Calculated properties

hybrid DFT (HSE06) run on Zn8SeTe7 (Pmm2, No. 25) finished: calculated Eg (direct) = 1.930 eV, hole effective mass mh* harmonically averaged over directions = 0.239 m_0
hybrid DFT (HSE06) run on SrMg5P4 (P-3m1, No. 164) finished: calculated Eg (direct) = 2.657 eV
HSE06+D3 run on C4H5F3O3 (P-1, No. 2) finished: calculated Eg (direct) = 6.975 eV
DD-RSH-CAM run on alpha-tungsten hexachloride, external pressure of 4.5 GPa finished: calculated Eg (direct) = 2.673 eV
DFT (PBEsol) run on Ca4GeTe2S3 (C2, No. 5), [100] axis strained by -2.4%, remaining dimensions unchanged finished: calculated Eg (direct) = 1.658 eV
r2SCAN0 run on AuAs3O6 (P2/m, No. 10) finished: calculated Eg (direct) = 2.873 eV
DD-r2SCANH run on silver indium selenide (P4_2/m, No. 84), +0.5% axial strain in the [100] direction finished: calculated Eg (direct) = 4.343 eV [experimental value: unstrained AgInSe2 (chalcopyrite, I-42d): band gap 1.24 eV]
PBEsol0 run on CaZn5Se2Te4 (P3m1, No. 156) finished: calculated Eg (direct) = 2.154 eV
GW (G0W0@HSE06) run on LaSH (P-6m2, No. 187), external pressure of 9 GPa finished: calculated Eg (direct) = 3.757 eV
hybrid DFT (HSE06) run on RbKInP (P63mc), on the lattice of RbKNaP finished: calculated Eg (direct) = 0.840 eV
hybrid DFT (HSE06) run on PdGeS2Se (C2/m, No. 12), biaxially strained by +1.5% in the (010) plane, cell otherwise fixed finished: calculated Eg (direct) = 2.372 eV
hybrid DFT (HSE06) run on PbPtO4 (P2/m), on the lattice of SnPtO4 finished: calculated Eg (direct) = 2.176 eV
r2SCAN50 run on SbAlCl6 (C2/m), -1% biaxial strain in the (010) plane finished: calculated Eg (direct) = 7.133 eV
hybrid DFT (HSE06) run on Ba2BiTaO6 (C2/m, No. 12), +2% axial strain in the [100] direction finished: calculated Eg (direct) = 3.594 eV [experimental value: Ba2BiTaO6 (R-3): band gap 3.2 eV (film, 40 nm, optical absorption)]
HSE06+D3 run on xenon (Fm-3m, No. 225) finished: calculated Eg (direct) = 7.383 eV, hole effective mass mh* harmonically averaged over directions = 1.995 m_0, Hill shear modulus = 0.89 GPa, Young's modulus (Voigt–Reuss–Hill average) = 2.28 GPa, C11 = 2.35 GPa, C12 = 1.38 GPa [experimental value: Xe (solid, Fm-3m): band gap 9.32 eV (4.2 K, exciton absorption series limit)]
DFT (PBEsol) run on Mg2Cd5STe6 (Cm, No. 8), [010] axis strained by +2%, remaining dimensions unchanged finished: calculated Eg (direct) = 0.910 eV
hybrid DFT (HSE06) run on Cs2InSb (P2_1/m, No. 11), [010] axis strained by +1%, remaining dimensions unchanged finished: calculated Eg (direct) = 0.796 eV, hole effective mass mh* harmonically averaged over directions = 1.312 m_0, ΔE vs. the undeformed cell = 0.464 meV/atom, uniaxial stress (tension positive) = 0.293 GPa
DFT (r2SCAN) run on Li2GeSe3 (Cc, No. 9) finished: calculated Eg (direct) = 2.109 eV
rVV10 run on C20H19NO4 (P-1, No. 2), ε_biax = -1.2% in the (010) plane finished: calculated Eg (direct) = 1.940 eV
HSE06+D3(BJ) run on PNO2Cl6 (C2/m, No. 12) finished: calculated Eg (direct) = 2.111 eV
hybrid DFT (HSE06) run on Mg3Pb4S7 (R-3m, No. 166), applied [1-100]–[0001] shear of +2.25% finished: calculated Eg (direct) = 1.356 eV, ΔE vs. the undeformed cell = 1.663 meV/atom, shear component of the stress tensor = 1.042 GPa
HSE06+D3 run on CdI2-type silicon disulfide (P-3m1, No. 164), external pressure of 4 GPa finished: calculated Eg (direct) = 2.903 eV, hole effective mass mh* harmonically averaged over directions = 0.524 m_0
hybrid DFT (HSE06) run on Cd3Hg4SSe6 (Cm, No. 8) finished: calculated Eg (direct) = 0.523 eV
SCAN run on NaPbCoH6 (F-43m, No. 216) finished: calculated Eg (direct) = 1.945 eV
DFT (LDA) run on CuBSSe (Cc, No. 9) finished: calculated Eg (direct) = 1.319 eV
hybrid DFT (HSE06) run on KNaTl2Cl8 (I-4, No. 82), [100] axis strained by -3%, remaining dimensions unchanged finished: calculated Eg (direct) = 3.443 eV
PBEsol+D3(BJ) run on C2H2N6O4 (P2_1/c, No. 14), external pressure of 6 GPa finished: calculated Eg (direct) = 2.817 eV
HSE06+D3(BJ) run on HfZrS2Se2 (P2/m, No. 10) finished: calculated Eg (direct) = 1.393 eV
DFT (r2SCAN) run on Mg3S2Te (P6_3mc, No. 186) finished: calculated Eg (direct) = 2.065 eV
revPBE0 run on Zn3Al2S5Se (R3, No. 146), ε_biax = +3% in the (0001) plane finished: calculated Eg (direct) = 3.910 eV, median optical excitation energy = 8.190 eV
HSE06+D3(BJ) run on C16H12N8Te2 (P-1) finished: calculated Eg (direct) = 2.747 eV
DD-PBE0 run on TlYbBr3 (Pm-3m), on the lattice of CsYbBr3 (remark: 4f levels left out) finished: calculated Eg (direct) = 5.645 eV